First-principles data

rVV10 run on C4H6I2N2Zn (space group Cmcm), at 1 GPa finished: atomic volume = 15.5 Å^3/atom [expt.: C4H6I2N2Zn (Cmcm) at ambient pressure: volume = 17.37 Å³/atom (220 K, diffraction)]
SCAN+rVV10 run on barium iridium oxide Ba2IrO4 (space group P2/m) (remark: doubtful: it includes the strain energy of another functional's geometry) finished: heat of formation = -1.95 eV/atom
DFT (r2SCAN) run on Al1 Cu2 Fe4 Hf4 In3 Rh2 (space group Fmm2), -0.5% biaxial strain in the (001) plane (remark: doubtful) finished: strain energy per atom = 0.499 meV per atom, mean in-plane normal stress in the tension-positive convention = -1.032 GPa
GAM run on intermetallic La2Co2NiPt (space group Pmma), Pmma order with 0% unlike pairs finished: net magnetic moment μ = 0.37 μ_B/atom
AM05 run on intermetallic Ti3Co4 (space group I4/mmm) finished: heat of formation = -0.16 eV/atom
LAK run on palladium nickel indium antimonide PdNi2InSb (space group P3m1) finished: D(E) averaged from about 0.2 eV below to about 0.2 eV above EF = 0.511 states/eV per atom
MS-PBEl run on intermetallic CoPd3Ni4 (space group P4/mmm) finished: D(E) averaged from about 0.2 eV below to about 0.2 eV above EF = 1.039 states/eV per atom, spin polarization near EF = -66.73 %, largest on-site spin moment = 1.990 μ_B
DFT (r2SCAN) run on FePO (space group P21/c) finished: D(E) averaged from about 0.4 eV below to about 0.4 eV above EF = 0.172 states/eV per atom, spin polarization near EF = -98.09 %, largest on-site spin moment = 1.075 μ_B